DFT results

| Compound | Symmetry | System | Theory | Mean atomic volume [Å³/atom] | measured |
|---|---|---|---|---|---|
| LaY<sub>2</sub>In | P4/mmm, tetragonal | - | r²SCAN+D3(BJ)-ATM | 30.5 | - |
| Al2O3 | R-3 | - | rigid-ion Morse (force field) | 8.6 | Al2O3 (R-3c): volume = 8.49 Å³/atom (diffraction) |
| V<sub>4</sub>Ni | Fmmm, orthorhombic | - | r²SCAN+rVV10 | 12.6 | - |
| TaNSe | R-3m | - | rev-vdW-DF2 | 16.7 | - |
| Mg<sub>3</sub>Zn<sub>2</sub>Se<sub>5</sub> | R-3m, rhombohedral | - | r²SCANh | 19.7 | - |
| Cs<sub>2</sub>NaTaSe<sub>4</sub> | I-42m, tetragonal | - | DFT-PBEsol | 33.9 | - |
| BaTiPb<sub>2</sub>O<sub>6</sub> | P4mm, tetragonal | - | mBEEF | 15.0 | - |
| MgZrAuZn | F-43m | - | PET-OMat-S (machine-learned potential) | 18.4 | - |
| SrMoF<sub>6</sub> | I4/m, tetragonal | -1% uniaxial strain along [110] | DFT (r2SCAN) | 20.5 | - |
| Ti2MoAlN2 | Imm2 | at 16 GPa | DFT-PBEsol | 11.0 | - |
| TaPd | P4/nmm, tetragonal | - | PET-OMat-S (machine-learned potential) | 16.7 | - |
| BeZn3Se4 | P-43m | - | DFT (r2SCAN) | 21.3 | - |